Simulation summary

CrAsS4 (C2/m) (started as C2) was studied in rVV10, where its calculated energy band gap equals 0.00 eV.
Within N12, Be2SnPbPAs3 (P1, #1) (remark: doubtful: it includes the strain energy of another functional's geometry) is found to have a formation enthalpy of -0.04 eV per atom.
Measurements on unstrained FeGe (P213) find a volume of 12.89 Å³/atom (diffraction). Within MACE-MPA-0 (machine-learned potential), hexagonal FeGe (P6/mmm, #191) (ε_[0001] = +1.5%, uniaxial) is found to have an atomic volume of 14.4 Å^3/atom.
Ba2SrCaP2O (Cmcm) was studied in SevenNet-0 (machine-learned potential), where its formation enthalpy equals -1.64 eV per atom.
K2TeAt6 (I4/m) was studied in PET-MAD-S 1.6 (machine-learned potential), where its atomic volume equals 47.9 Å^3/atom.
As measured, Nb2O5 (amorphous) has a band gap of 3.4 eV. Within DFT-HSE06, R-Nb2O5 is found to have a calculated energy band gap of 3.86 eV.
Within HLE17, Ir7Co (Fm-3m, #225) is found to have a magnetization M of 0.39 Bohr magnetons per atom.
CoMnS3 (P21/m, #11) was studied in mBEEF, where its magnetization M equals 0.51 Bohr magnetons per atom.
Within PBEsol+D3(BJ), AgBiS2 (P4mm) (remark: doubtful: it relaxed to a cell whose proportions differ from the given one's by over 8%; without LO-TO splitting) is found to have a highest Γ-point phonon frequency of 218 1/cm.
Within DFT-PBEsol, SrY2S3 (P-3m1) (started as P-3m1 (form 1)) is found to have an atomic volume of 22.0 Å^3/atom.
MnPd3Ag4 (Immm) was studied in DFT-PBEsol, where its formation enthalpy equals -0.07 eV per atom.
Within M06-SX, CsMg4Bi3 (P4/mmm) is found to have a calculated energy band gap of 0.98 eV.